r²SCAN predicts that LaTaO4 (I41/a) (at 1.5 GPa) has a lowest zone-centre optic mode frequency (negative when imaginary) of 63.97 cm-1, an average high-frequency dielectric constant of 4.178, a zero-frequency electronic refractive index (directional average) of 2.044 and a birefringence (ne − no) of -0.034. In the lab, LaTaO4 (monoclinic P21/c) at ambient pressure shows an electronic permittivity of 4.63 (ceramic, 300 K, infrared reflectivity fit). r²SCAN gives MnP-type PdSi (-3.6% uniaxial strain along [001], other dimensions held) a lowest zone-centre optic mode frequency (negative when imaginary) of 93.48 cm-1. r²SCAN predicts that Ti4Ni4In2SbAs (I-4) has a lowest zone-centre optic mode frequency (negative when imaginary) of 104.4 cm-1. r²SCAN predicts that CuAgCoBr4 (I-4) (+1.5% uniaxial strain along [110]) has a lowest zone-centre optic mode frequency (negative when imaginary) of 34.99 cm-1. r²SCAN gives VRu2Hg (Fm-3m) (at 10 GPa) a lowest zone-centre optic mode frequency (negative when imaginary) of 147.8 cm-1. HSE predicts that NbWMo2Si8 (P4/mmm) has a lowest zone-centre optic mode frequency (negative when imaginary) of 105.9 cm-1. GGA-PBEsol gives SrAu2In5 (C2/m) a lowest zone-centre optic mode frequency (negative when imaginary) of 31.56 cm-1. HSE predicts that Ta3Mo5 (Fmmm) has a lowest zone-centre optic mode frequency (negative when imaginary) of 135.0 cm-1. rVV10 gives HfSnSSe3 (Cm) (remark: doubtful: it relaxed to a cell whose proportions differ from the given one's by over 8%) a lowest zone-centre optic mode frequency (negative when imaginary) of 20.05 cm-1. r²SCAN gives Li2AgAsS4 (I-42m) (+3% biaxial strain in the (100) plane) a lowest zone-centre optic mode frequency (negative when imaginary) of 51.87 cm-1, an average high-frequency dielectric constant of 5.265 and a zero-frequency electronic refractive index (directional average) of 2.295. GGA-PBEsol gives RbK5P2 (P3m1) (+1.5% biaxial strain in the (0001) plane, other dimensions held) a lowest zone-centre optic mode frequency (negative when imaginary) of 48.33 cm-1. GGA-PBEsol gives Sc4Y3N7 (R3m) a lowest zone-centre optic mode frequency (negative when imaginary) of 80.00 cm-1. r²SCAN gives In2Al2AsSb3 (P-4m2) a lowest zone-centre optic mode frequency (negative when imaginary) of 47.28 cm-1. PET-OMAD-S (machine-learned potential) gives MgSnZn2Te4 (I-4) (on the lattice of CdSnZn2Te4) a lowest zone-centre optic mode frequency (negative when imaginary) of 22.60 cm-1. r²SCAN gives TaCoAl (Imma) a lowest zone-centre optic mode frequency (negative when imaginary) of 56.73 cm-1. GGA-PBEsol predicts that MgBeCd4Se2Te4 (C2) (-1% uniaxial strain along [010]) has a lowest zone-centre optic mode frequency (negative when imaginary) of 34.22 cm-1.